First-principles data

monoclinic Cl6K2Te, (0 1 2) facet
functional: r²SCAN+rVV10
surface formation energy: 0.2 J m-2

Ge2Ir3La (P6/mmm)
functional: r2SCAN meta-GGA
theoretical density: 13.46 g cm⁻³
energy relative to competing phases: 9 meV per atom
E_coh per atom: 6.23 eV atom⁻¹
density of states at the Fermi level: 0.22 per eV per atom

F6IrZn (R-3)
functional: r2SCAN meta-GGA
V/N: 12 Å³ per atom

CoFe5 (Cmmm), (1 1 0) facet
functional: r2SCAN meta-GGA
workfunction: 4.2 eV

Co6CuY12 (Im-3)
functional: r2SCAN meta-GGA
net magnetization: 0.1 μB/atom

F4FeRb (Pmmn)
functional: r²SCAN+U
largest atomic magnetic moment: 4.02 μB
spontaneous magnetization: 0.00 T
min(E_non-FM) − E_FM: -83 meV per magnetic atom

ScCo3B2 (P6/mmm)
functional: r2SCAN meta-GGA
V/N: 10 Å³ per atom
measured: volume = 10.23 Å³/atom (diffraction)

PbZrO4 (I41/a)
functional: r2SCAN meta-GGA
bulk modulus B_0: 172 GPa

CuO24Ra8W3Y4 (I4/mmm)
functional: r²SCAN+U+rVV10
formation energy per atom: -3.0 eV atom⁻¹

chalcopyrite CdGeP2, (0 0 1) facet
functional: r2SCAN meta-GGA
surface formation energy: 0.8 J m-2

Al2BeN4Si (I-42m)
functional: r²SCAN+rVV10
bulk modulus B_0: 221 GPa

SrCa(CO3)2 (Pmc21)
functional: diffusion Monte Carlo on cohesion (with LDA's fixed nodes)
DMC cohesive energy: 5.97 eV atom⁻¹